DFT results

antifluorite disodium selenide was studied in MACE-MPA-0 (machine-learned potential), where its cell volume per atom equals 26.7 A^3/atom. In the lab, it shows a volume of 26.31 Å³/atom (diffraction).

Within GLLB-SC, rhombohedral magnesium zinc titanium oxide (MgZnTi2O6) [R3, no. 146] is found to have a calculated direct gap E_g,dir of 5.468 eV.

Within PBEsol, monoclinic titanium platinum silicide (TiPtSi2) [Pm, no. 6] (+2% strain applied along the [100] axis) is found to have a DOS near E_F (about ±0.4 eV) of 0.619 states/eV per atom, an energy relative to the unstrained structure of 2.575 meV atom⁻¹ and a uniaxial tensile stress (negative in compression) of 2.527 GPa.

Within LDA, a sheet of ZrSnS4 is found to have a conduction band minimum below the vacuum level of 6.51 eV.

SnSiO4 [P-421m] (+0.75% biaxial strain in the (001) plane) was studied in PBE, where its hole effective mass (harmonic mean over directions) equals 1.592 m_e, its energy relative to the unstrained structure equals 0.941 meV atom⁻¹ and its direction-averaged in-plane stress σ_ip (positive for tension) equals 2.301 GPa.

Within PET-OMat-S (machine-learned potential), YSc2In2N5 [R3m] is found to have a lowest q = 0 optical phonon frequency ν_opt (minus sign if imaginary) of 77.05 cm-1.

Within PBE0@PBE, trigonal indium aluminum nitride (InAlN2) [P3m1, no. 156] is found to have a calculated bandgap energy of 2.38 eV. When Al0.5In0.5N (alloy, wurtzite, P63mc) is measured, the optical gap is 2.56 eV (film, sputtered on sapphire, degenerate n-type 10^20-10^21 cm-3, Burstein-Moss shifted).

Within optB88-vdW, monoclinic Pt2S2SeTe [Cm, no. 8] is found to have a DOS near E_F (about ±0.2 eV) of 0.201 states/eV per atom.